SnMgO2 (P4/nmm) by rev-vdW-DF2 → volume 13.8 Å3/atom
NbZrVN3 (Fmm2) by MACE-MPA-0 (machine-learned potential) → volume 10.9 Å3/atom
ScZn2Se3F (P-6m2) by r²SCAN → volume 17.6 Å3/atom
orthorhombic SiS2 (Ibam), at 8 GPa by PBE+D3(BJ) → volume 18.4 Å3/atom; vs experiment: SiS2 (Ibam) at ambient pressure: volume = 24.65 Å³/atom (diffraction)
SnNiTe2 (R-3m) by vdW-DF → volume 27.0 Å3/atom
chalcopyrite zinc germanium diarsenide, uniaxial [001] strain of +1.5% by r²SCAN → volume 22.6 Å3/atom; vs experiment: unstrained ZnGeAs2 (I-42d): volume = 22.40 Å³/atom (diffraction)
Ca3Mn2O7 (Cmc21), +1.5% uniaxial strain along [001] by GGA-PBEsol → volume 11.0 Å3/atom; vs experiment: unstrained Ca3Mn2O7 (Cmc21): volume = 11.10 Å³/atom (298 K, diffraction)
Sr2TiNbO6 (P4/mmm) by GGA-PBEsol → volume 12.4 Å3/atom
NbN (niobium(III) nitride) (Fm-3m) by GGA-PBE → volume 10.7 Å3/atom; vs experiment: volume = 10.50 Å³/atom (diffraction)
GaBP2 (P-4m2) by r²SCAN → volume 15.8 Å3/atom
Ba4CaO5 (I4/mmm), +1.6% biaxial strain in the (100) plane by rigid-ion Morse (force field) → volume 19.8 Å3/atom
Na2CaNiF7 (Ima2) by PBE+U → volume 14.9 Å3/atom
CSi9 (I-4) by PET-MAD-S 1.6 (machine-learned potential) → volume 17.7 Å3/atom
Ba2ScTaO6 (P4/mmm), +1.5% isotropic strain within the (110) plane by GGA-PBE → volume 14.7 Å3/atom
TiBiRu2O6 (R3) by GGA-PBEsol → volume 11.5 Å3/atom
TiMo2SnS8 (C2/m), +1.5% uniaxial strain along [100] by MACE-MPA-0 (machine-learned potential) → volume 20.8 Å3/atom